First-principles data

When double perovskite tricalcium tungstate is calculated with r2SCAN, the strong optical absorption onset E<sub>onset</sub> at 10 μm⁻¹ is 4.061 eV, the optical reflectance for 589 nm light is 13.94 %, the refractive index at 589 nm is 2.191, the optical extinction coefficient at a wavelength of 589 nm is 0.000, the refractive index at 193 nm is 1.591 and the optical extinction coefficient at a wavelength of 193 nm is 0.566. We ran HSE06 on rhombohedral Sn<sub>3</sub>Ge<sub>2</sub>SiN<sub>8</sub> [R3m] ([1-100] axis strained uniaxially by +1%) and found that its mean lateral strain ε<sub>lat</sub> is -0.208 %. When K2CdGeO4 [I-4] is calculated with PBEsol, the mean atomic volume is 17 Å^3/atom. We ran PBEsol on tetragonal Rh<sub>4</sub>AuMg<sub>3</sub> [I4<sub>1</sub>/amd] (under 7.5 GPa) and found that its mean atomic volume is 14 Å^3/atom. We ran MS2 on rhombohedral Cr<sub>3</sub>Mo<sub>3</sub>Si<sub>2</sub> [R-3] (under 5 GPa) and found that its calculated band-gap energy is 0.0 eV. When trigonal HgInTeI [P3m1] ((0001) plane strained biaxially by -1.6%) is calculated with r2SCAN+D3(BJ), the m<sub>e</sub>* is 0.15 m₀. When tetragonal indium bismuthide [P4/nmm] ((100) plane strained biaxially by +1.5%) is calculated with r2SCAN (remark: without LO-TO splitting), the ω<sub>max</sub>(Γ) is 135 1/cm. We ran CHGNet 0.3.0 (machine-learned potential) on trigonal CoMn [P3m1] and found that its mean atomic volume is 11 Å^3/atom. We ran r2SCAN on tetragonal TaCr<sub>4</sub>Al<sub>3</sub> [P4/mmm] and found that its transverse wave speed c<sub>T</sub> in a polycrystalline solid is 3.857 km s⁻¹ and its Debye characteristic temperature from elastic data is 522.0 K. We ran RPA@r2SCAN on tetragonal W<sub>3</sub>In [P4/mmm] and found that its formation enthalpy is 0.5 eV per atom. When orthorhombic CaPdAu [Imma] is calculated with r2SCAN (remark: doubtful: it includes the strain energy of another functional's geometry), the formation enthalpy is -0.7 eV per atom. When orthorhombic tin [Cmcm] is calculated with HSE06, the calculated minimum direct energy gap is 0.464 eV. As measured, Sn (α, Fd-3m) has a band gap of 0.0 eV (0 K). We ran HISS on tetragonal Ti<sub>4</sub>Ru<sub>2</sub>NiAl<sub>9</sub> [P4mm] (uniaxial strain ∥ [001]: +3%, transverse dimensions constant) and found that its calculated band-gap energy is 0.0 eV. We ran vdW-DF3-opt2 on tetragonal TiZrBi [P4/nmm] and found that its formation enthalpy is -0.2 eV per atom. When monoclinic AuCoS<sub>2</sub> [P2/c] is calculated with r2SCAN, the formation enthalpy is -0.4 eV per atom. When tetragonal NbPd [P4/mmm] is calculated with MACE-MPA-0 (machine-learned potential), the B<sub>0</sub> is 190 GPa. We ran MS2 on PdSn3P4 [Fmm2] and found that its mean density of states in a window of roughly ±0.4 eV centred on E<sub>F</sub> is 0.115 states/eV per atom. We ran PET-MAD-S 1.6+D3(BJ) (machine-learned potential) on Si2C3 [C2/m] (+1% uniaxial strain along [100]) and found that its mean atomic volume is 10 Å^3/atom. When monoclinic W<sub>5</sub>Mo<sub>7</sub> [P2/m] ((001) plane strained biaxially by -2%) is calculated with EAM (force field), the total energy per atom referenced to zero strain is 20.33 meV per atom and the mean biaxial stress (tension positive) is -10.47 GPa. When fcc iridium ((110) plane strained biaxially by +1.5%) is calculated with rMS-RPBEl, the mean atomic volume is 14 Å^3/atom. Measurements on unstrained Ir (Fm-3m) find a volume of 14.15 Å³/atom (diffraction). When orthorhombic PbGeSi<sub>3</sub> [Imm2] is calculated with r2SCAN, the formation enthalpy is 0.2 eV per atom. We ran AM05 on tetragonal Ti<sub>2</sub>CrAg [P4/mmm] (in the Zr<sub>2</sub>CrAg lattice) (remark: doubtful) and found that its average Fermi velocity is 2.512 10⁵ m/s. We ran LDA on orthorhombic CoPtNiSi₃ [Pmm2] (-0.5% (100) biaxial strain) and found that its calculated band-gap energy is 0.0 eV. We ran PBEsol on ThFe2Si2 [I4/mmm] (-2.4% uniaxial strain along [100]) and found that its mean density of states in a window of roughly ±0.2 eV centred on E<sub>F</sub> is 0.649 states/eV per atom, its total energy per atom referenced to zero strain is 5.126 meV per atom and its uniaxial tensile stress (negative in compression) is -4.488 GPa.